DFT results

[r2SCAN meta-GGA] Mn1 O1 Pb8 (C2/m, monoclinic): maximum local moment m_max = 3.86 Bohr magnetons, saturation magnetization = 0.00 T, absolute spin polarisation at the Fermi level = 0.0 %, min(E_non-FM) − E_FM = -117 meV per magnetic atom
[DFT (PBE)] Cr1 F6 K1 Mn1 (F-43m, cubic): maximum local moment m_max = 4.11 Bohr magnetons, saturation magnetization = 0.70 T
[DFT (PBE)] Mn2 O3 (R-3, rhombohedral): maximum local moment m_max = 3.67 Bohr magnetons, saturation magnetization = 0.00 T, min(E_non-FM) − E_FM = -154.4 meV per magnetic atom; vs observed: Mn2 O3 (Pbca): ordered moment = 3.5 μB (for Mn, 2 K, neutron powder diffraction)
[r2SCAN+U] Cu1 Fe2 O12 Y4 (P-1, triclinic): maximum local moment m_max = 3.29 Bohr magnetons, saturation magnetization = 0.00 T, min(E_non-FM) − E_FM = -2 meV per magnetic atom
[r2SCAN meta-GGA] Gd1 H1 O1 (R-3m, rhombohedral): maximum local moment m_max = 6.85 Bohr magnetons, saturation magnetization = 0.00 T, min(E_non-FM) − E_FM = -5 meV per magnetic atom
[r2SCAN+U] Cl1 F1 Fe1 (P21, monoclinic): maximum local moment m_max = 3.41 Bohr magnetons, saturation magnetization = 0.00 T, min(E_non-FM) − E_FM = -16.6 meV per magnetic atom
[r2SCAN+U] LaFeO4 (I41/amd) (remark: the magnetic order is undecided): maximum local moment m_max = 2.38 Bohr magnetons, saturation magnetization = 0.39 T, min(E_non-FM) − E_FM = 0.0 meV per magnetic atom
[r2SCAN meta-GGA] GdYNi4 (F-43m): maximum local moment m_max = 7.10 Bohr magnetons, saturation magnetization = 0.90 T, absolute spin polarisation at the Fermi level = 19 %, min(E_non-FM) − E_FM = 1 meV per magnetic atom
[DFT (PBE)] V2FeB6 (R-3m): maximum local moment m_max = 1.31 Bohr magnetons, saturation magnetization = 0.00 T, absolute spin polarisation at the Fermi level = 0.0 %, min(E_non-FM) − E_FM = -19 meV per magnetic atom
[r2SCAN meta-GGA] ThTc2O6 (P-31m): maximum local moment m_max = 1.67 Bohr magnetons, saturation magnetization = 0.00 T, min(E_non-FM) − E_FM = -71.3 meV per magnetic atom
[r2SCAN+U] Mn1 O5 Si1 V1 (Cc, monoclinic): maximum local moment m_max = 4.24 Bohr magnetons, saturation magnetization = 0.82 T, min(E_non-FM) − E_FM = 2 meV per magnetic atom
[DFT (PBE)] Fe1 O4 Rb3 (I-42m, tetragonal): maximum local moment m_max = 1.94 Bohr magnetons, saturation magnetization = 0.00 T, min(E_non-FM) − E_FM = -5 meV per magnetic atom
[r2SCAN+U+rVV10] monoclinic MnGeO3: maximum local moment m_max = 4.21 Bohr magnetons, saturation magnetization = 0.00 T, min(E_non-FM) − E_FM = -16 meV per magnetic atom; vs observed: ordered moment = 4.29 μB (for Mn, 4 K, neutron powder diffraction)
[r2SCAN meta-GGA] Ca1 Co1 H3 (Pm-3m, cubic): maximum local moment m_max = 1.41 Bohr magnetons, saturation magnetization = 0.00 T, min(E_non-FM) − E_FM = -328.9 meV per magnetic atom
[r2SCAN+U] Cl2 Mn2 O1 (I4/mmm, tetragonal): maximum local moment m_max = 4.08 Bohr magnetons, saturation magnetization = 0.00 T, min(E_non-FM) − E_FM = -101 meV per magnetic atom
[r2SCAN+rVV10] Cl6 Co1 Cu2 (Pnnm, orthorhombic): maximum local moment m_max = 2.63 Bohr magnetons, saturation magnetization = 0.32 T